First-principles data

PBE run on TaWSi₄(010) (Cmmm, orthorhombic), 4.0 Å slab finished: DOS near E_F (about ±0.2 eV) = 0.985 states/eV per atom
PBEsol run on Cs₂SnBrCl₅(100) (I4mm, tetragonal), 11.1 Å slab finished: surface formation energy = 0.1 J/m2
r2SCAN run on HfZrSeS₃O₂, substitutional As impurity at the O site (As_O) (next to 1 S) in a sheet, 25% As-doped, at an in-plane biaxial strain of -2% (remark: doubtful) finished: work function = 5.2 eV
LDA (VWN) run on PtNi3 (Cmmm) (remark: doubtful) finished: magnetic moment per atom = 0.5 μB per atom [experiment: Ni0.75Pt0.25 (alloy): saturation moment per atom = 0.44 μB]
PBEsol run on Ti₂NbCN₂(10-10) (P-3m1, trigonal), 7.9 Å slab finished: DOS near E_F (about ±0.2 eV) = 0.389 states/eV per atom
PBE run on Cs2TiBrICl4 (I4mm), (100) surface, 14.8 Å film (remark: doubtful: it includes the strain energy of another functional's geometry) finished: surface formation energy = 0.0 J/m2
r2SCAN run on CdSc₂O₄ (Fd-3m, cubic), neutral Sc monovacancy (V_Sc), relative to the pure elements, supercell of 28 atoms finished: defect formation enthalpy ΔH_f = 14.2 eV
PBEsol run on Ag₄Cu₄Zn₃Cd (Pmm2, orthorhombic) finished: density ρ = 8.849 g/cm^3, avg. NN distance r_NN = 2.582 Å, cell length a = 4.855 Å, cell parameter along the b axis = 5.458 Å, cell parameter along the c axis = 7.042 Å, average nearest-neighbor distance around Cd (CN = 16) = 3.047 Å
PBE run on B4 ZnO(10-10), 14.2 Å slab finished: avg. NN distance r_NN = 1.955 Å, vertical distance between the film's topmost and bottommost nuclei = 12.33 Å, minimum atomic pair distance r_min = 1.866 Å
PBE run on L12 Ag₃In(111), 14.7 Å slab finished: surface formation energy = 0.6 J/m2
PBE run on Ti₃MoN₂(100) (Imm2, orthorhombic), 8.2 Å slab finished: DOS near E_F (about ±0.2 eV) = 0.739 states/eV per atom
PBEsol run on CsCaBr₃(10-10) (P6₃/mmc, hexagonal), 20.0 Å slab finished: electron affinity χ = 1.9 eV
PBE run on AlBN₂(11-20) (P3m1, trigonal), 4.3 Å slab finished: calculated minimum direct band gap = 1.550 eV
RPBE run on h-BN-type MgO(10-10), 18.1 Å slab finished: electron affinity χ = 1.9 eV [experiment: MgO (Fm-3m): electron affinity = 0.85 eV]
PBE run on L10 NiFe (P4/mmm, tetragonal) finished: DOS near E_F (about ±0.4 eV) = 0.769 states/eV per atom, spin polarization near the Fermi level = -30.34 %, maximum local spin moment = 2.554 Bohr magnetons [experiment: NiFe (alloy, Fm-3m): ordered moment = 2.6 μB (for Fe, neutron diffuse scattering)]
AM05 run on Ruddlesden-Popper Sr₂MnO₄(001), 18.8 Å slab (remark: not the ground state) finished: maximum local spin moment = 2.640 Bohr magnetons
HSE06 run on BeBrCl (Ima2) (remark: doubtful: it includes the strain energy of another functional's geometry) finished: E_mix (ref. BeBr₂ and BeCl₂, both Ibam) = 0.984 meV atom⁻¹
PBEsol run on EuCd₂As₂(0001) (P-3m1, trigonal), 21.3 Å slab finished: surface formation energy = 0.5 J/m2
PBEsol run on In3GaO6 (R3) finished: ω_max(Γ) of the simulation cell = 607.9 1/cm, E_mix (ref. In₂O₃ and Ga₂O₃, both R-3c) = 19.14 meV atom⁻¹
r2SCAN run on InSb, (110)-oriented film, ≈11-Å-thick layer finished: electron affinity χ = 3.9 eV
RPBE run on GeSiN₂O (Cm, monoclinic), substitutional Bi impurity at the Ge site (Bi_Ge), 25% Bi-doped finished: M_tot per cell = 1 Bohr magnetons, maximum local spin moment = 0.282 Bohr magnetons
PBEsol run on K₃GaCl₆ (Fm-3m, cubic) finished: volume = 29 Å3/atom
Stillinger-Weber (force field) run on Hg2ZnS3 (Imm2) finished: elastic Debye temperature θ_D = 206.9 K
PBEsol run on K₂AlInTe₄ (I-42m, tetragonal) finished: static dielectric constant κ = 11
PET-MAD-S 1.6 (machine-learned potential) run on InGaAlP₃ (P3m1, trigonal) finished: formation energy from the elements = -0.5 eV atom⁻¹
PBEsol run on K₄PtGeF₁₂ (P-3m1, trigonal), neutral F self-interstitial (Fᵢ), supercell of 36 atoms finished: maximum host-atom displacement = 1.252 Å
HSE06 run on rock-salt ScN (Fm-3m) finished: calculated minimum direct band gap = 2.028 eV [experiment: smallest direct gap = 2.1 eV (rock-salt)]
optB88-vdW run on Ca₂CuO₂Br₂, substitutional S impurity at the Br site (S_Br) in a sheet, 1 out of 8 finished: DOS near E_F (about ±0.4 eV) = 0.167 states/eV per atom
PBE run on zinc blende ZnSe(110) (F-43m, cubic), 8.0 Å slab finished: ionization potential = 5.7 eV [experiment: ionisation energy = 6.82 eV ((110) face)]
PBE run on ordered Sc₀.₈Ga₀.₂N (C2/m, monoclinic) finished: volume = 11 Å3/atom
r2SCAN run on SiGeS₂Se₂ (P2₁/m, monoclinic) (remark: doubtful: it includes the strain energy of another functional's geometry) finished: formation energy from the elements = -0.3 eV atom⁻¹
PBE+D3(BJ) run on K (Fm-3m, cubic), neutral interstitial O (Oᵢ), relative to the pure elements, supercell of 27 atoms (remark: doubtful: it includes the strain energy of another functional's geometry) finished: defect formation enthalpy ΔH_f = -3.2 eV